First-principles data

* K₃Au₃P₂ (R-3m, #166): GGA-PBEsol volume 25.9 Å3/atom
* Ti2AuH2 (I4/mmm): HSE volume 10.8 Å3/atom
* ordered Mg₀.₇₅Cd₀.₂₅S (P-43m, #215): PET-OMAD-S (machine-learned potential) volume 23.1 Å3/atom
* zinc blende aluminium antimonide, (111) plane strained biaxially by -2%: GGA-PBEsol volume 28.3 Å3/atom [experimental value: unstrained AlSb (F-43m): volume = 28.86 Å³/atom (diffraction)]